Calculated properties

- Ga₂AlNP₂ (Imm2): PBEsol bulk modulus 107 GPa
- YAlO3 (R-3): TM volume 11.3 Å³/atom; vs measured: YAlO3 (P63/mmc): volume = 12.34 Å³/atom (diffraction)
- SbRh₃ (Pm3̄m), (001) plane strained biaxially by -2.4%: HSE06 (remark: without LO-TO splitting) highest zone-center phonon frequency 266 cm-1
- ZrRuAl2 (F-43m): PBEsol+DMFT largest lasting moment of a d shell in the paramagnet 0.000 μB, largest instantaneous moment of a d shell 1.478 μB